{"formula": "Si₃C", "sg": "R3m, #160", "case": "(11-20) face, 6.8 Å film", "xc": "RPBE", "remark": "doubtful: it includes the strain energy of another functional's geometry", "surface energy γ [J/m²]": 0.78}
{"formula": "Mg₂SSe", "sg": "P4/mmm, #123", "xc": "DFT-LDA", "remark": "doubtful: it includes the strain energy of another functional's geometry", "formation energy per atom [eV atom⁻¹]": -1.48}
{"formula": "Ca2Si2As3Br3", "sg": "Cm", "xc": "DFT (PBEsol)", "formation energy per atom [eV atom⁻¹]": -0.69}
{"formula": "FeSi-type CrSi", "case": "(001) face, 6.8 Å film", "experimental value": "CrSi (P213): work function 3.47 eV (298 K)", "xc": "DFT (PBEsol)", "remark": "doubtful", "E_vac − EF [eV]": 4.45}
{"formula": "Zr₄AuP", "sg": "P4/mcc, #124", "case": "(101) face, 6.2 Å film", "xc": "DFT (PBEsol)", "density of states within about 0.2 eV of the Fermi energy [states/eV per atom]": 1.164}
{"formula": "Nb₂W₅", "sg": "C2/m, #12", "case": "(001) face, 5.2 Å film", "xc": "r2SCAN meta-GGA", "remark": "doubtful: it includes the strain energy of another functional's geometry", "surface energy γ [J/m²]": 3.59}
{"formula": "In₂Al₂P₃Sb", "sg": "Amm2, #38", "xc": "DFT (PBEsol)", "directional harmonic mean hole mass ⟨1/mh*⟩⁻¹ [m_0]": 0.182, "Hill shear modulus [GPa]": 33.04, "VRH Young's modulus [GPa]": 85.03, "polycrystalline Poisson's ratio ν (Hill average)": 0.287, "empirical-model Hv [GPa]": 4.988, "longitudinal wave velocity of the polycrystalline aggregate [km/s]": 5.153}
{"formula": "Co₂NiSi₆", "sg": "Immm, #71", "case": "(001) face, 22.5 Å film", "xc": "DFT-LDA", "density of states within about 0.2 eV of the Fermi energy [states/eV per atom]": 0.309}
{"formula": "MoSeTe", "sg": "Pm, #6", "xc": "DFT-LDA", "remark": "doubtful", "conduction-band effective mass [m_0]": 0.59}
{"formula": "Ca₂AuN", "sg": "Cmcm, #63", "experimental value": "volume 19.89 Å³/atom (diffraction)", "xc": "PET-OMat-S (machine-learned potential)", "volume [Å^3/atom]": 20.2}
{"formula": "Ge₂Sb₂Te₅", "sg": "Cm, #8", "case": "neutral Sb on the Ge site (Sb_Ge) (site 2 of 2), 36-atom cell, from the pure elements", "xc": "DFT (PBEsol)", "energy of formation [eV]": -0.02}
{"formula": "Ga2AlP3", "sg": "I-4m2", "case": "neutral Al vacancy, 30-atom cell", "xc": "DFT (PBEsol)", "mean outward displacement of first-shell atoms from the defect site [angstrom]": -0.202, "maximum host-atom displacement [angstrom]": 0.206}
{"formula": "galena (PbS)", "sg": "Fm-3m", "case": "(001) surface, 6.0 Å film", "xc": "DFT (PBE)", "remark": "doubtful: it includes the strain energy of another functional's geometry", "surface energy γ [J/m²]": 0.12}
{"formula": "RuNiAl₃", "sg": "I4mm, #107", "case": "neutral Ru on the Ni site (Ru_Ni), 25-atom cell, from the pure elements", "xc": "PET-OMat-S (machine-learned potential)", "energy of formation [eV]": -0.27}
{"formula": "wurtzite InN", "sg": "P6₃mc, #186", "case": "(11-20) face, 5.3 Å film", "xc": "DFT (PBEsol)", "mean distance to the closest neighbouring atom [angstrom]": 2.087, "slab thickness d between the centres of the outermost atoms [angstrom]": 3.624, "shortest interatomic distance [angstrom]": 2.060}
{"formula": "AlBN₂", "sg": "P-4m2, #115", "case": "Si on the N site (Si_N), 1 in 16", "xc": "DFT (PBEsol)", "c lattice constant [angstrom]": 4.253, "mean distance between the dopant and its 4 nearest neighbours [angstrom]": 2.016, "relative change in volume per atom [%]": 5.666}
{"formula": "Ti₁₂AlIn₃N₄", "sg": "Im-3m, #229", "xc": "DFT (PBE)", "density of states within about 0.4 eV of the Fermi energy [states/eV per atom]": 1.025}
{"formula": "BAl₂N₃", "sg": "Cm, #8", "xc": "DFT (PBE)", "formation energy per atom [eV atom⁻¹]": -1.08}
{"formula": "Hf₃Ti₅N₄", "sg": "Amm2, #38", "xc": "DFT (PBEsol)", "crystal density [g cm⁻³]": 8.722, "mean distance to the closest neighbouring atom [angstrom]": 2.099, "unit-cell parameter a [angstrom]": 6.185, "unit cell dimension b [angstrom]": 6.944, "c lattice constant [angstrom]": 7.365, "avg. distance from Hf to its 3 NNs [angstrom]": 2.187}
{"formula": "spinel Sn₃N₄", "sg": "Fd-3m, #227", "case": "In on the Sn site (In_Sn) (4-fold site), 1 in 12", "xc": "revPBE", "highest spin magnetic moment among all atomic sites [Bohr magnetons]": 0.053}
{"formula": "Fe₂SSe", "sg": "P4mm, #99", "xc": "DFT-LDA", "density of states within about 0.2 eV of the Fermi energy [states/eV per atom]": 0.646, "average Fermi velocity [10⁵ m/s]": 2.784}
{"formula": "Sb2O2BrI", "sg": "P4mm", "case": "sheet, 2 layers", "xc": "DFT-LDA", "remark": "doubtful", "ionisation energy [eV]": 6.47}
{"formula": "ScFeCl₆", "case": "sheet", "xc": "DFT (PBEsol)", "remark": "doubtful: it includes the strain energy of another functional's geometry", "formation energy per atom [eV atom⁻¹]": -1.47}
{"formula": "CoFe", "sg": "R-3m, #166", "case": "(10-10) face, 5.0 Å film", "xc": "DFT (PBEsol)", "magnetization M [μB/atom]": 2.19}
{"formula": "ZrTiTeSe₃", "case": "sheet", "xc": "DFT-LDA", "E_vac − EF [eV]": 5.38}
{"formula": "CaC₂-II", "case": "(010) face, 6.1 Å film", "xc": "HSE06@PBE", "calculated energy gap [eV]": 3.22}
{"formula": "W2MoS5Se", "case": "neutral S-on-W antisite (next to 5 S and 1 Se) in a sheet, 27-atom cell", "xc": "revPBE", "remark": "doubtful", "ionisation energy [eV]": 5.10}
{"formula": "NbMoN2", "sg": "P-6m2", "xc": "r2SCAN+rVV10", "density of states within about 0.4 eV of the Fermi energy [states/eV per atom]": 0.418}
{"formula": "Ba₃SrCo₄O₁₂", "sg": "Pm, #6", "case": "Fe on the Co site (Fe_Co) (site 1 of 4), 25% Fe", "xc": "DFT-LDA", "density of states within about 0.4 eV of the Fermi energy [states/eV per atom]": 0.398, "near-EF spin polarization [%]": -53.80, "total spin moment per cell [Bohr magnetons]": 5.055, "highest spin magnetic moment among all atomic sites [Bohr magnetons]": 1.882}
{"formula": "Ge3Si3N8", "sg": "P-6", "xc": "r2SCAN meta-GGA", "calculated maximum bandgap in the neighbourhood of the Fermi energy [eV]": 3.824, "calculated E_LUMO − E_HOMO [eV]": 3.824}
{"formula": "MoSi₃C₄", "sg": "P3m1, #156", "case": "neutral Si on the Mo site (Si_Mo), 32-atom cell", "xc": "LAK", "density of states within about 0.4 eV of the Fermi energy [states/eV per atom]": 0.204}
{"formula": "Co3Ga", "sg": "P63/mmc", "case": "(0001) surface, 8.1 Å film", "xc": "r2SCAN meta-GGA", "magnetization M [μB/atom]": 1.19}